Computed values

When WPt6Sn in P4/mmm is calculated with DFT-HSE06, the density of states within about 0.2 eV of the Fermi level is 0.613 states/eV per atom. We ran DFT-r2SCAN on Ta6AlGaP in P-6 (keeping the Zr6AlGaP lattice) and found that its density of states within about 0.2 eV of the Fermi level is 0.595 states/eV per atom. We ran vdW-DF on gamma-nitrogen and found that its volume is 20.5 Å³ per atom. We ran MACE-MPA-0 (machine-learned potential) on BaZn7O8 in P3m1 and found that its lowest optical phonon at the zone centre (negative if imaginary) is 66.57 cm⁻¹. When Zr3Br2Cl4 in P3m1 is calculated with HSE06+D3, the computed band gap is 1.07 eV. When Hf2Zr2TiSe10 in R3m is calculated with MACE-MPA-0 (machine-learned potential), the formation energy is -1.02 eV per atom. When Ge3SnC6 in R3m is calculated with r2SCAN+rVV10, the volume is 11.6 Å³ per atom. When SrCu2O2 in I41/amd is calculated with DFT-HSE06, the computed smallest direct gap is 3.282 eV and the hole mass (harmonic mean over directions) is 0.838 m_e. Measurements on it find an optical gap of 3.34 eV (at an unstated temperature, by spectroscopic ellipsometry, on a polycrystal).